Calculated properties

Formula  Space group  System  experimental value  Functional  Result
V2BeO6  I4/mmm, no. 139  -  -  r2SCAN+U, harmonic  lowest optical phonon at Γ (negative if imaginary) by r2SCAN+U -15 cm⁻¹; highest phonon at Γ without the LO shift by r2SCAN+U 1084 cm⁻¹; lowest phonon among the waves that double the cell (negative if imaginary) by r2SCAN+U -26 cm⁻¹; most imaginary phonon (negative, or 0 if there is none) by r2SCAN+U -26 cm⁻¹; top of the phonon spectrum by r2SCAN+U 1092 cm⁻¹
cubic RbNiF3  Pm-3m  element: Ni  -  harmonic phonons (r2SCAN+U, with PBE+U's Born charges)  lowest optical phonon at Γ (negative if imaginary) by r2SCAN+U 132 cm⁻¹; highest phonon at Γ without the LO shift by r2SCAN+U 388 cm⁻¹; lowest phonon among the waves that double the cell (negative if imaginary) by r2SCAN+U 95 cm⁻¹; most imaginary phonon (negative, or 0 if there is none) by r2SCAN+U 0 cm⁻¹; top of the phonon spectrum by r2SCAN+U 499 cm⁻¹; mean phonon frequency by r2SCAN+U 228 cm⁻¹
silver metavanadate  R-3, no. 148  -  AgVO3 (C2/c): highest zone-centre phonon = 930 cm⁻¹ (powder, ATR-FTIR)  r2SCAN+U, harmonic  lowest optical phonon at Γ (negative if imaginary) by r2SCAN+U 95 cm⁻¹; highest phonon at Γ without the LO shift by r2SCAN+U 796 cm⁻¹; lowest phonon among the waves that double the cell (negative if imaginary) by r2SCAN+U 47 cm⁻¹; most imaginary phonon (negative, or 0 if there is none) by r2SCAN+U 0 cm⁻¹; top of the phonon spectrum by r2SCAN+U 808 cm⁻¹; mean phonon frequency by r2SCAN+U 340 cm⁻¹
NaVF6  Fm-3m  -  -  r2SCAN+U, harmonic  lowest optical phonon at Γ (negative if imaginary) by r2SCAN+U -24 cm⁻¹; highest phonon at Γ without the LO shift by r2SCAN+U 688 cm⁻¹; lowest phonon among the waves that double the cell (negative if imaginary) by r2SCAN+U -24 cm⁻¹; most imaginary phonon (negative, or 0 if there is none) by r2SCAN+U -24 cm⁻¹; top of the phonon spectrum by r2SCAN+U 765 cm⁻¹